Simulation summary

Calculations on ordered AlP0.5As0.5 (space group P3m1, No. 156) with GGA-PBEsol yield a calculated Eg^dir of 1.770 eV.

Calculations on CoNiGeSi (space group Pmm2) (-3% biaxial strain in the (100) plane, other dimensions held) with GGA-PBEsol yield an avg. Fermi velocity vF of 3.293 10⁵ m/s, an energy relative to the unstrained structure of 33.69 meV per atom and a ⟨σ∥⟩ (tension positive) of -15.75 GPa.

Calculations on orthorhombic dimolybdenum carbide (+2% biaxial strain in the (001) plane) with GGA-PBE yield a density of states within about 0.4 eV of the Fermi energy of 0.606 states/eV per atom, an energy relative to the unstrained structure of 15.00 meV per atom and a ⟨σ∥⟩ (tension positive) of 9.610 GPa.

With PET-OMAD-S+D3(BJ) (machine-learned potential), we obtain for cesium tin(IV) iodide (space group Fm-3m, No. 225) (+1% uniaxial strain along [001]) a lowest optical phonon frequency at Γ (imaginary shown as negative) of 10.54 1/cm.

With r²SCAN, we obtain for CuCrS2 (space group R-3m) a largest atomic spin magnetic moment of 2.986 Bohr magnetons. Experiment gives CuCrS2 (R3m) an ordered moment of 2.37 μB (for Cr, by neutron diffraction).

Calculations on Al3V3N8 (space group R-3m) with GGA-PBE yield a cell volume per atom of 9.8 Å3/atom.

Calculations on Na2Cr2Al2O7 (space group Cc, No. 9) with PBE+U yield a largest atomic spin magnetic moment of 2.950 Bohr magnetons.

With LDA, we obtain for Zn2PH (space group P-6m2) a cell volume per atom of 15.2 Å3/atom.

With r²SCAN+D4, we obtain for RbNaCO3 (space group P3m1) a calculated Eg^dir of 3.504 eV.

With PET-OMat-S (machine-learned potential), we obtain for Hf3V2CN4 (space group R3m, No. 160) a formation enthalpy of -1.32 eV per atom.

Calculations on BaPd2Bi2 (space group P4/mmm) with GGA-PBE yield a formation enthalpy of -0.50 eV per atom.

With Stillinger-Weber (force field), we obtain for a two-dimensional (2D) nanosheet of MoSSe a lowest optical phonon frequency at Γ (imaginary shown as negative) of 124.8 1/cm.

With LDA+SOC, we obtain for indium(I) chloride (space group Cmcm, No. 63) (-1.2% uniaxial strain along [010]) a calculated energy band gap of 0.71 eV.

With PBE+D3(BJ), we obtain for Ti2CS2 (space group I4/mmm, No. 139) a bulk modulus B0 of 67 GPa.

Calculations on PbCdSe2 (space group P3m1, No. 156) with LDA (remark: doubtful) yield a hole eff. mass (directional harmonic avg.) of 0.572 m₀.

Calculations on CrAl5 (space group R-3c, No. 167) with PET-OMat-S (machine-learned potential) yield a formation enthalpy of -0.10 eV per atom.

With r²SCAN, we obtain for ScGaO3 (space group P6_3/mmc, No. 194) a cell volume per atom of 11.1 Å3/atom.

Calculations on h-boron nitride (space group P6_3/mmc, No. 194) (+3.6% shear strain between [1-100] and [11-20]) with LDA (remark: doubtful) yield a hole eff. mass (directional harmonic avg.) of 0.969 m₀.

Calculations on HfMo5CN5 (space group P3m1, No. 156) with r²SCAN yield a unit-cell parameter a of 2.893 Å, a cell parameter along the c axis of 17.12 Å, a ρ_calc of 9.908 g/cm3, an average nearest-neighbor distance of 2.184 Å, a shortest center-to-vertex distance in the C coordination polyhedron of 2.167 Å and a distance from C to its farthest first-shell neighbor of 2.196 Å.

Calculations on a two-dimensional (2D) nanosheet of In2GaSe3 (-1% uniaxial strain along a shortest lattice vector) with WC yield an electron affinity χ of 3.97 eV.

Calculations on In2GaAlO6 (space group P-6m2, No. 187) with RPBE yield a calculated Eg^dir of 1.778 eV.

With GGA-PBE, we obtain for Rb2Pd3Te4 (space group Fddd) (+2% uniaxial strain along [100]) a hole eff. mass (directional harmonic avg.) of 0.756 m₀, an energy relative to the unstrained structure of 0.768 meV per atom and a uniaxial stress σ (positive in tension) of 0.383 GPa.

Calculations on Hf3Ni2Si3 (space group Cmcm, No. 63) with r²SCAN yield a density of states within about 0.4 eV of the Fermi energy of 0.445 states/eV per atom.

With LDA, we obtain for Al2Ru (space group Fm-3m) a ρ_calc of 5.365 g/cm3, an average nearest-neighbor distance of 2.498 Å, a unit-cell parameter a of 5.768 Å and a ⟨d⟩ from the Ru site to its 8 NNs of 2.498 Å. In the lab, Al2Ru (Fddd) shows a density of 6.206 g/cm³ (X-ray).

With HSE06@PBE, we obtain for Pb2AlTaO6 (space group P4/mmm, No. 123) a calculated Eg^dir of 2.822 eV.

With PET-MAD-S 1.6 (machine-learned potential), we obtain for ordered W0.75Mo0.25O3 (space group Pmm2, No. 25) (+0.75% biaxial strain in the (001) plane) a cell volume per atom of 14.1 Å3/atom.

With GGA-PBE, we obtain for Hf2Ti3VN6 (space group Cm, No. 8) (+1.5% uniaxial strain along [001], other dimensions held) a density of states within about 0.4 eV of the Fermi energy of 0.406 states/eV per atom.

Calculations on indium(I) bromide (space group Cmcm, No. 63) with GGA-PBEsol yield a bulk modulus B0 of 22 GPa.

With GGA-PBE, we obtain for CuFeCoAu (space group Pmm2, No. 25) a distance from Au to its farthest first-shell neighbor of 3.036 Å.

With HSE06@PBE, we obtain for CuPt-ordered In0.5Al0.5P (space group R3m, No. 160) (-1.5% biaxial strain in the (0001) plane) a calculated Eg^dir of 2.182 eV. Experiment gives In0.5Al0.5P (zincblende random alloy, F-43m) a smallest direct gap of 2.6 eV (film, low-temperature optical absorption).

With GGA-PBEsol, we obtain for ThNi4Al8 (space group I4/mmm) a formation enthalpy of -0.56 eV per atom.

Calculations on Ta2ReRu (space group Fm-3m, No. 225) with GGA-PBE yield a lowest optical phonon frequency at Γ (imaginary shown as negative) of 150.2 1/cm.